First-principles data

## Zn8S5Se3 in P3m1, no. 156, +1% uniaxial strain along [1-100]
Stillinger-Weber (force field) results
volume: 21 Å³ per atom

## Y6InAlN8 in P-42m, no. 111
LDA results
theoretical energy band gap: 0.6 eV

## MgFBr in P63/mmc, no. 194, +1.2% uniaxial strain along [1-100]
PBEsol results
conduction-band effective mass: 0.37 mₑ

## Sb2SeTe2, sheet, +2.4% biaxial strain in its plane
LDA results
conduction-band effective mass: 0.09 mₑ

## 3R-NbS2 in R3m, no. 160
r²SCAN+rVV10 results
mean density of states in a window of roughly ±0.2 eV centred on EF: 0.840 states/eV per atom
average Fermi velocity: 2.473 10⁵ m/s

## SiO2 in P213, no. 198, -1.2% uniaxial strain along [110]
PBEsol results
volume: 15 Å³ per atom
lab value: unstrained SiO2 (P213): volume 15.29 Å³/atom (diffraction)

## HfCo6Ge3Si3 in P-6m2, -0.75% uniaxial strain along [11-20]
MACE-MPA-0 (machine-learned potential) results
elastic strain energy: 0.599 meV/atom
uniaxial stress (tension positive): -2.038 GPa

## TiPt3SSe7 in P3m1
PBE+D3(BJ) results
volume: 20 Å³ per atom

## Hf3Zr5N8 in P-6m2
LDA results
mean density of states in a window of roughly ±0.4 eV centred on EF: 0.249 states/eV per atom

## GeAl2 in P-3m1
PBEsol results
remark: without LO-TO splitting
highest Γ-point phonon frequency: 296 cm-1

## ZrHfGe2Si2 in C2, no. 5, -0.75% uniaxial strain along [001]
PBEsol results
mean density of states in a window of roughly ±0.2 eV centred on EF: 0.310 states/eV per atom
elastic strain energy: 0.898 meV/atom
uniaxial stress (tension positive): -2.213 GPa

## In4GaAs2Sb3 in I-4m2, no. 119
SevenNet-0 (machine-learned potential) results
formation energy per atom: -0.2 eV atom⁻¹

## InGaAl2P4 in R3m, no. 160, +1.5% biaxial strain in the (10-10) plane, other dimensions held
PBEsol results
average nearest-neighbour interatomic distance: 2.405 Å
shortest bond length from Al to its first coordination sphere: 2.378 Å
d_max from Al to its first coordination shell: 2.419 Å

## β-SrBr2
PBEsol results
polycrystalline shear modulus in the Voigt-Reuss-Hill approximation: 11.35 GPa
Hill-averaged Young's modulus: 30.42 GPa
elastic tensor component C11: 63.07 GPa
elastic tensor component C12: 16.04 GPa
elastic tensor component C44: 6.64 GPa

## BiPb2NbO6 in Pmm2, no. 25
MACE-MPA-0 (machine-learned potential) results
lowest zone-center optical phonon frequency (negative if imaginary): -118.4 cm-1

## Ga2CS in P3m1, no. 156
PW91 results
theoretical energy band gap: 1.2 eV